Calculated properties

PBEsol predicts that rock salt strontium monotelluride in Fm3̄m (remark: without LO-TO splitting) has a highest zone-center phonon of 119 cm-1.

PET-OMAD-S (machine-learned potential) predicts that trigonal Al₃P₂N in P3m1 (remark: without LO-TO splitting) has a highest zone-center phonon of 662 cm-1.

PET-OMAD-S (machine-learned potential) predicts that cubic YCdPb in F4̄3m (remark: without LO-TO splitting) has a highest zone-center phonon of 148 cm-1.

PBEsol gives SrAl2Si2 in P-3m1 (remark: without LO-TO splitting) a highest zone-center phonon of 370 cm-1.

r2SCAN predicts that hcp elemental cadmium (+3% shear strain between [0001] and [11-20]) (remark: without LO-TO splitting) has a highest zone-center phonon of 91 cm-1.

PBEsol predicts that cubic ruthenium diselenide in Pa3̄ (remark: without LO-TO splitting) has a highest zone-center phonon of 283 cm-1.

PBEsol predicts that rhombohedral copper thiogallate in R3̄m (remark: without LO-TO splitting) has a highest zone-center phonon of 432 cm-1. When CuGaS2 (chalcopyrite, I-42d) is measured, the highest zone-centre phonon is 372 cm⁻¹ (Raman spectroscopy).

PBEsol predicts that K2CuBr4 in P4/mmm (remark: without LO-TO splitting) has a highest zone-center phonon of 232 cm-1.

PBEsol gives rhombohedral InBNSb in R3m (remark: without LO-TO splitting) a highest zone-center phonon of 903 cm-1.

PBEsol gives tetragonal NaZnGe in P4/nmm (remark: without LO-TO splitting) a highest zone-center phonon of 196 cm-1.

EAM (force field) gives B2 WMo in Pm-3m (remark: without LO-TO splitting) a highest zone-center phonon of 196 cm-1.

PET-OMAD-S (machine-learned potential) predicts that CsCl-type RhIn (remark: without LO-TO splitting) has a highest zone-center phonon of 176 cm-1.

PET-OMAD-S (machine-learned potential) gives zinc blende aluminium antimonide (at 6 GPa) (remark: without LO-TO splitting) a highest zone-center phonon of 347 cm-1. In the lab, AlSb (F-43m) at ambient pressure shows a highest zone-centre phonon of 319 cm⁻¹ (infrared reststrahlen reflectivity).

PBEsol gives monoclinic hafnium(IV) oxide in P2₁/c (remark: without LO-TO splitting) a highest zone-center phonon of 768 cm-1. In the lab, it shows a highest zone-centre phonon of 774 cm⁻¹ (monoclinic, highest Raman-active mode, Raman spectroscopy).

r2SCAN predicts that α′-Ag₃In in Pm3̄m (-1.5% biaxial strain in the (001) plane, other dimensions held) (remark: without LO-TO splitting) has a highest zone-center phonon of 161 cm-1.

PBEsol gives delta-niobium dihydride (-2.4% uniaxial strain along [001]) (remark: without LO-TO splitting) a highest zone-center phonon of 1309 cm-1.